DFT results

With r2SCAN+D4, we obtain for AlYC [Cmcm] an exfoliation energy of 218.8 meV/Å² and an exfoliation energy without the dispersion term of 203.99 meV/Å². With r2SCAN meta-GGA, we obtain for Al₄NiSr [Pmma] a magnetic moment of 0.00 μB per atom. With HSE06 hybrid DFT, we obtain for chalcopyrite magnesium germanium phosphide a volume of 22.0 Å³ per atom. With r2SCAN+rVV10, we obtain for LiPdSn2 [R3m] a shear modulus of 24 GPa and a Young's modulus of 64 GPa. With r2SCAN meta-GGA, we obtain for Pt₃Ru [P4/nmm] a magnetic moment of 0.00 μB per atom. Calculations on the (110) surface of AgGaTe2 [I-42d] with r2SCAN+rVV10 yield a semilocal electron affinity of 4.35 eV and a semilocal ionisation energy of 5.13 eV. With r2SCAN meta-GGA, we obtain for wurtz-stannite copper zinc silicon sulfide a volume of 17.9 Å³ per atom. Measurements on it find a volume of 18.26 Å³/atom (296 K, diffraction). With HSE06 hybrid DFT, we obtain for gold(III) phosphate (AuPO₄) [C2/c] a least vertical distance from the electrons' band to the next, near its edge, in HSE06, up to 5 eV of 0.31 eV. With r2SCAN meta-GGA, we obtain for the (331) face of Ir₆Sc₂B [Fm-3m] a work function of 4.53 eV. With HSE06+D3, we obtain for In₂Mg₂Se₄S [P-3m1] a calculated band gap of 1.79 eV. Calculations on ThCr2Si2-type Co₂SrSi₂ with GGA-PBEsol yield a volume of 15.9 Å³ per atom. Calculations on FeSrNaF₆ [P2₁2₁2₁] with GGA-PBEsol yield a density of 3.58 g/cm³ and an energy above competing phases of 4 meV/atom. Calculations on Pb₆SiO₈ [F-43m] with r2SCAN+rVV10 yield a formation energy of -1.62 eV per atom. With r2SCAN meta-GGA, we obtain for the (311) surface of Sc2RuRh [Fm-3m] a surface energy of 2.20 J/m². With r2SCAN meta-GGA, we obtain for InGeTe₃ [P-31m] a shear modulus of 12 GPa and a Young's modulus of 29 GPa. With r2SCAN meta-GGA, we obtain for CoSi₁₅C₈N₃₂ [P1] a calculated band gap of 0.72 eV. With r2SCAN meta-GGA, we obtain for the (100) surface of HfMoAl [Amm2] an adsorption energy of whole CH4 in r2SCAN of -0.14 eV. Calculations on NbTi₇Zn₈F₄₈ [R-3] with r2SCAN0 (remark: the magnetic order is undecided) yield a magnetic moment of 0.02 μB per atom. Calculations on MgCdSe2 [Pmn21] with DD-RSH-CAM yield a calculated band gap by DD-RSH-CAM of 3.09 eV. With r2SCAN+rVV10, we obtain for La₅PTe₄ [I4/mmm] a volume of 32.5 Å³ per atom. With r2SCAN+U, we obtain for Cu5O2(AsO4)2 [P-1] a calculated band gap of 1.96 eV. With r2SCAN meta-GGA, we obtain for Fe₃MnSi₄ [R3] (remark: 47% if the elements aren't told apart) a share of the equilibrium shape on its main form of face of 28 %. With r2SCAN+rVV10, we obtain for cadmium cyanamide (CdCN₂) [I-42d] a volume of 16.0 Å³ per atom. When CdCN2 (R-3m) is measured, the volume is 13.10 Å³/atom (diffraction). With r2SCAN meta-GGA, we obtain for the (100) face of CoMnB [Fmmm] a work function of 4.98 eV.